Simulation summary

C₆Fe₂Y [P3̄1m, #162] / WC (remark: doubtful: it includes the strain energy of another functional's geometry) / formation enthalpy 1.1 eV per atom
As₂CsMg₄Sb [P4/mmm, #123] / MACE-MPA-0+D3(BJ) (machine-learned potential) / G_H 16.35 GPa / Hill Young's modulus E_H 40.87 GPa / elastic modulus C11 62.78 GPa / elastic modulus C12 19.51 GPa / elastic modulus C13 13.31 GPa / elastic modulus C33 37.07 GPa
Cl₆HgSi [R3̄, #148] / PET-MAD-S 1.6 (machine-learned potential) / minimum optical phonon frequency ω_min at the Γ point (imaginary modes negative) 33.51 cm⁻¹
IrMoO₆Ru [P3̄m1, #164], at 6 gigapascals / DFT-HSE06 / computed bandgap 0.0 eV
ordered Zn₀.₇₅Hg₀.₂₅Se [Pmm2, #25] / DFT-PBEsol / density ρ 6.194 g cm⁻³ / mean nearest-neighbour distance 2.467 angstrom / a 4.060 angstrom / b 8.153 angstrom / unit-cell edge length c 5.770 angstrom / average distance from the Zn site to its 4 nearest neighbors 2.451 angstrom
ordered Zr₀.₈Ti₀.₂Mg [P4/mmm, #123], biaxially strained by -1% in the (001) plane / r²SCAN+rVV10 / electronic DOS in a window of about ±0.2 eV centered on the Fermi energy 0.598 states/eV per atom
Hf₂Si₄TaV [Pmmm, #47], at 3 gigapascals / DFT-PBEsol / volume per atom 15 Å³/atom
CsH [Pm3̄m, #221], biaxially strained by +3% in the (111) plane / DFT-HSE06 / computed bandgap 3.5 eV [experiment: CsH (Fm-3m): band gap 4.4 eV (at zero pressure)]
Ti6MnCo [I4/mmm], at 4.5 GPa / DFT-PBEsol / volume per atom 14 Å³/atom
Co₂RhSc₃ [I4/mmm, #139], at 4.5 gigapascals / MACE-MPA-0 (machine-learned potential) / volume per atom 15 Å³/atom
Al₃As₄In₃P₂ [Cm, #8], at 1 gigapascals / DFT-r2SCAN / m_e* 0.16 m₀
ordered ZrSe₀.₅S₀.₅ [P3̄m1, #164] / DFT-PBEsol / formation enthalpy -1.6 eV per atom
Gd₂O₂Sc [I4/mmm, #139] / PET-OMat-S (machine-learned potential) / minimum optical phonon frequency ω_min at the Γ point (imaginary modes negative) 76.45 cm⁻¹
ordered SnCdSe₀.₅Te₁.₅ [R3̄m, #166] / PET-OMAD-S (machine-learned potential) / minimum optical phonon frequency ω_min at the Γ point (imaginary modes negative) 24.72 cm⁻¹
α-Cr / PBEsol+DMFT / largest long-lived d-shell local moment in the paramagnetic state 0.140 Bohr magnetons / largest instantaneous d-electron local moment 1.929 Bohr magnetons / m*/m_band 1.235
Heusler MnCo2Si [Fm-3m], +1.6% biaxial strain in the (001) plane, other dimensions held / PET-OMat-S (machine-learned potential) / strain energy per atom 7.877 meV per atom / avg. in-plane stress (+ = tension) 6.816 GPa
lime (CaO) / HSE06+BSE / RI at 589 nm (incl. excitons) 1.988 [experiment: refractive index 1.837 (lime, cubic, at 589 nm)]
Si [P4₂/mnm, #136] / DFT-HSE06 / computed minimum direct band gap 2.171 eV / median optical transition energy 4.791 eV / total energy with respect to the P43212 structure -51.43 meV per atom [experiment: Si (Fd-3m): smallest direct gap 3.4 eV (300 K)]
C₁₀H₆Br₂AgCl₄N₂ [P1̄, #2], at 1 gigapascals / HSE06+D3(BJ) (remark: doubtful: the cell isn't fully relaxed) / electronic DOS in a window of about ±0.4 eV centered on the Fermi energy 0.112 states/eV per atom
PtRu₃ [I4/mmm, #139] / DFT-PBEsol / density ρ 15.11 g cm⁻³ / mean nearest-neighbour distance 2.665 angstrom / a 3.791 angstrom / unit-cell edge length c 15.24 angstrom / average distance from the Ru site to its 12 nearest neighbors 2.685 angstrom
GaS [R3̄m, #166], at 4 gigapascals / HSE06+D3 / computed bandgap 2.0 eV [experiment: GaS (3-layer polytype, R-3m): band gap 2.55 eV (film, room-temperature photoluminescence)]
Pd₅Zn [C2/m, #12] / DFT-HSE06 / computed bandgap 0.0 eV
O₆Sb₂Sn [C2/c, #15], biaxially strained by -2.4% in the (001) plane / DFT-PBEsol / strain energy per atom 11.04 meV per atom / avg. in-plane stress (+ = tension) -5.609 GPa
Co₅IrSc₆ [Cmmm, #65], uniaxial strain ε = +3% along [001] / DFT-PBEsol / electronic DOS in a window of about ±0.4 eV centered on the Fermi energy 0.500 states/eV per atom / electron spin polarization in an energy window around E_F 5.58 % / maximum spin magnetic moment on a single atom 0.350 Bohr magnetons / σ_uniaxial (tensile > 0) 3.604 GPa
BeTe₄TiTl₂ [Fmm2, #42] / DFT-r2SCAN (remark: doubtful) / m_e* 0.71 m₀
LiNa2F4 [Fd-3m] / DFT-r2SCAN / computed bandgap 0.0 eV
TiNi6Ge [P4/mmm] / DFT-r2SCAN / elastic modulus C33 295.6 GPa / elastic modulus C44 134.1 GPa / ν (Hill average) 0.298 / aggregate compressional wave velocity V_P 6.298 km/s / aggregate shear-wave velocity V_S 3.380 km/s / Debye temperature derived from elastic moduli 502.2 K
Ca₃Cr₄O₁₂Y [Pm, #6] / PBE+U / magnetic moment per atom 0.5 μ_B/atom
AlLa₄O₁₂Y₃ [P1̄, #2], biaxially strained by -2.4% in the (100) plane / GW (G0W0@HSE06) / computed bandgap 6.8 eV
As₂Ga₂In₅P₅ [Imm2, #44] / BEEF-vdW (remark: doubtful: it includes the strain energy of another functional's geometry) / formation enthalpy -0.2 eV per atom
C₃Ga₃Lu [Cc, #9] / AM05 / harmonic average of the effective mass of holes over crystal directions 0.836 m₀
Cl₄PbRb₂ [C2/m, #12] / DFT-PBEsol / volume per atom 32 Å³/atom